Simulation summary

hexagonal VB₂, [0001]–[11̄00] shear strain: +1.5% by GGA-PBEsol (remark: without LO-TO splitting) -> maximum zone-center phonon frequency (no LO-TO splitting) 945 cm⁻¹
BeInAlSe₄ in I4̄ by BEEF-vdW (remark: without LO-TO splitting) -> maximum zone-center phonon frequency (no LO-TO splitting) 457 cm⁻¹
RbCsMgBrCl₃ in I4mm, ε_biax = +3% in the (001) plane by r2SCAN meta-GGA (remark: without LO-TO splitting) -> maximum zone-center phonon frequency (no LO-TO splitting) 284 cm⁻¹
ordered Mg₀.₂Zn₀.₈Se₀.₄Te₀.₆ in R3m, under uniaxial strain of +2% in the [11̄00] direction, other dimensions fixed by SevenNet-l3i5 (machine-learned potential) (remark: without LO-TO splitting) -> maximum zone-center phonon frequency (no LO-TO splitting) 257 cm⁻¹
ordered MgSn₀.₅Si₀.₅N₂ in I4̄2m, under uniaxial strain of -3% in the [100] direction by r²SCAN+D3(BJ) (remark: without LO-TO splitting) -> maximum zone-center phonon frequency (no LO-TO splitting) 800 cm⁻¹
La₃CuGe₃ in Imm2, ε_biax = -3% in the (001) plane by MACE-MPA-0 (machine-learned potential) (remark: without LO-TO splitting) -> maximum zone-center phonon frequency (no LO-TO splitting) 214 cm⁻¹
cubic antiperovskite Ca₃GeO by BLYP (remark: without LO-TO splitting) -> maximum zone-center phonon frequency (no LO-TO splitting) 314 cm⁻¹
Na₂SrSnCl₆ in R3 by PET-OMAD-S (machine-learned potential) (remark: without LO-TO splitting) -> maximum zone-center phonon frequency (no LO-TO splitting) 218 cm⁻¹
Ni₆SiSb in P4/mmm by HISS (remark: without LO-TO splitting) -> maximum zone-center phonon frequency (no LO-TO splitting) 326 cm⁻¹
SrSn₂S₃ in P3̄m1 by GGA-PBEsol (remark: without LO-TO splitting) -> maximum zone-center phonon frequency (no LO-TO splitting) 249 cm⁻¹
SrMoO₄ in R3̄m by PBEsol+U (remark: without LO-TO splitting) -> maximum zone-center phonon frequency (no LO-TO splitting) 788 cm⁻¹ [lab value: SrMoO4 (I41/a): highest zone-centre phonon 886 cm⁻¹ (powder, FT-Raman)]
AgTlS in Pnma by GGA-PBEsol (remark: without LO-TO splitting) -> maximum zone-center phonon frequency (no LO-TO splitting) 277 cm⁻¹
ordered In₀.₅Al₀.₅P₀.₇₅As₀.₂₅ in R3m by GGA-PBEsol (remark: without LO-TO splitting) -> maximum zone-center phonon frequency (no LO-TO splitting) 432 cm⁻¹
Mg₂AsSbO₆ in R3̄ by r²SCAN+D3(BJ) (remark: without LO-TO splitting) -> maximum zone-center phonon frequency (no LO-TO splitting) 651 cm⁻¹
InGaS₃ in Cmc2₁ by HSE06+D3(BJ) (remark: without LO-TO splitting) -> maximum zone-center phonon frequency (no LO-TO splitting) 407 cm⁻¹
WReS₃Te in P3m1 by rVV10 (remark: without LO-TO splitting) -> maximum zone-center phonon frequency (no LO-TO splitting) 405 cm⁻¹